DFT results

compound & space group & case & experiment & theory & result \\
\hline
Zn3CSe & R32 & - & - & rev-vdW-DF2 & cell volume per atom 16.8 Å^3/atom \\
Hf8Mo4CN3 & P-3m1 & - & - & DFT-r2SCAN & cell volume per atom 15.6 Å^3/atom \\
ZrNiGe2 & Pmn2_1 & (010) plane strained biaxially by -2% & - & MACE-MPA-0 (machine-learned potential) & cell volume per atom 16.1 Å^3/atom \\
CsCdF2I & Pmmm & +1% biaxial strain in the (001) plane, other dimensions held & - & DFT-PBE & m_e* 0.37 m_0 \\
aluminum trichloride (AlCl3) & - & free-standing 2D crystal, under an in-plane biaxial strain of -2% & - & HSE06@PBE & theoretical min. direct gap 7.123 eV \\
CaNiBi & Pnma & - & - & DFT-PBE & cell volume per atom 22.5 Å^3/atom \\
Li6NBr3 & Fm-3m & at 4 GPa & Li6NBr3 (Fm-3m) at ambient pressure: volume = 17.59 Å³/atom (diffraction) & rSCAN & cell volume per atom 16.0 Å^3/atom \\
MgZnO2 & P-4m2 & (001) plane strained biaxially by -2% & MgZnO2 (alloy, P63mc): band gap = 4.5 eV (film) & HSE06@PBE & theoretical min. direct gap 3.604 eV \\
B4Sb3P & P-43m & - & - & DFT-PBEsol & cell volume per atom 16.1 Å^3/atom \\
HfSi5N8 & Pm & - & - & MACE-MPA-0 (machine-learned potential) & cell volume per atom 11.5 Å^3/atom \\
Sn3SiGe4 & P3m1 & +1.5% biaxial strain in the (0001) plane & - & GFN1-xTB (tight binding) & energy relative to the unstrained structure 4.421 meV per atom; average of the two in-plane principal stresses (tension taken as positive) 1.634 GPa \\
Ge4Si3C & P3m1 & - & - & DFT (LDA) & average DOS within approximately ±0.2 eV of the Fermi level 0.109 states/eV per atom \\